Calculated properties

Within PET-OMat-S (machine-learned potential), monoclinic Sc2BiFeO6 (Cm, no. 8) (remark: without LO-TO splitting) is found to have a highest Γ-point phonon frequency of 698 cm-1.
L12 NbCo3 was studied in AM05 (remark: without LO-TO splitting), where its highest Γ-point phonon frequency equals 276 cm-1.
Within GFN1-xTB (tight binding), osbornite (TiN) (+2.25% biaxial strain in the (001) plane, other dimensions held) (remark: without LO-TO splitting) is found to have a highest Γ-point phonon frequency of 284 cm-1.
Within SevenNet-0 (machine-learned potential), trigonal Sc2AlN3 (P-3m1, no. 164) (remark: without LO-TO splitting) is found to have a highest Γ-point phonon frequency of 747 cm-1.
Within DFT-LDA, a sheet of GeSe (+1.5% biaxial strain in its plane) (remark: without LO-TO splitting) is found to have a highest Γ-point phonon frequency of 242 cm-1.
Within SevenNet-l3i5 (machine-learned potential), Pt2Pd2GeNi (Pmmm) (remark: without LO-TO splitting) is found to have a highest Γ-point phonon frequency of 253 cm-1.
Within r2SCAN+rVV10, hexagonal BN (P-6m2, no. 187) (+2% biaxial strain in the (0001) plane) (remark: without LO-TO splitting) is found to have a highest Γ-point phonon frequency of 1259 cm-1. When unstrained BN (hexagonal, AA' stacking, P63/mmc) is measured, the highest zone-centre phonon is 1367 cm⁻¹ (infrared spectroscopy).
Within DFT (PBEsol), InBPSb (R3m) (remark: without LO-TO splitting) is found to have a highest Γ-point phonon frequency of 681 cm-1.
half-Heusler ScPtSb (F-43m, no. 216) was studied in DFT (PBE) (remark: without LO-TO splitting), where its highest Γ-point phonon frequency equals 217 cm-1.
Within PET-OMat-S (machine-learned potential), monoclinic Hf2Nb2CN3 (Pm, no. 6) (remark: without LO-TO splitting) is found to have a highest Γ-point phonon frequency of 682 cm-1.
tetragonal ZrGeTe (P4/nmm, no. 129) (-2.4% uniaxial strain along [001]) was studied in PBE+D3(BJ) (remark: without LO-TO splitting), where its highest Γ-point phonon frequency equals 257 cm-1.
Within PET-OMAD-S (machine-learned potential), ZnN2H4Te (P21) (remark: without LO-TO splitting) is found to have a highest Γ-point phonon frequency of 3311 cm-1.
Within SevenNet-0 (machine-learned potential), rhombohedral Au2NiSn3 (R-3c, no. 167) (remark: without LO-TO splitting) is found to have a highest Γ-point phonon frequency of 166 cm-1.
NaLiBa6N2 (P-6m2) was studied in RPBE (remark: without LO-TO splitting), where its highest Γ-point phonon frequency equals 380 cm-1.
Within GFN1-xTB (tight binding), rhombohedral SnSi4C5 (R3m, no. 160) (at 9 GPa) (remark: without LO-TO splitting) is found to have a highest Γ-point phonon frequency of 929 cm-1.
Hf2ZrTiSe8 (P-42m) was studied in DFT-LDA (remark: without LO-TO splitting), where its highest Γ-point phonon frequency equals 262 cm-1.